First-principles data

Crystal	Symmetry	Functional	V/N [Å^3/atom]	expt.
Au6AgBi5In4	Fmmm	HSE	23.4	-
monoclinic ordered Ta0.25Nb0.75CoP	No. 6	r²SCAN	12.6	-
trigonal SrPb5Te6	No. 162	SevenNet-l3i5 (machine-learned potential)	36.0	-
orthorhombic Hf4InC2Te	No. 38	MACE-MPA-0 (machine-learned potential)	17.6	-
BaPtGa3	I4mm	PET-MAD-S 1.6 (machine-learned potential)	21.9	-
monoclinic V2TaNb2C5	No. 12	GGA-PBEsol	10.2	-
monoclinic Mg3Rh2Zn4	No. 12	GGA-PBEsol	14.7	-
monoclinic PdPt3P2Te6	No. 12	r²SCAN	23.6	-
FeSN	Pmn21	HSE03	10.4	-
In3S4	Cmmm	GGA-PBEsol	22.2	In3S4 (Fd-3m): volume 22.02 Å³/atom (diffraction)
tetragonal KAuC2	No. 123	GGA-PBEsol	23.1	-
monoclinic ordered MgYRh2Sn0.5Si1.5	No. 8	r²SCAN	17.6	-